Calculated properties

| formula | space group | case | method | volume [Å³ per atom] | measured |
|---|---|---|---|---|---|
| Ag₃SiF₇ | #8 | - | DFT (PBEsol) | 13.7 | - |
| YVIr₂Al | #119 | - | AM05 | 17.5 | - |
| InB₃N₃As | #156 | - | BEEF-vdW | 12.7 | - |
| rock-salt SnTe | - | +2% equibiaxial strain in (111) | DFT (r2SCAN) | 33.0 | unstrained SnTe (Fm-3m): volume = 31.11 Å³/atom (diffraction) |
| ordered Hg₀.₆Zn₀.₄Se | #160 | - | SevenNet-0 (machine-learned potential) | 27.8 | - |
| Hf₂AlN MAX phase | - | - | r²SCAN-L | 15.6 | - |
| Ga₅AlN₅As | #156 | - | MS0 | 12.8 | - |
| Rb2HgGeSe4 | I-42m | - | PET-OMAD-S (machine-learned potential) | 28.8 | - |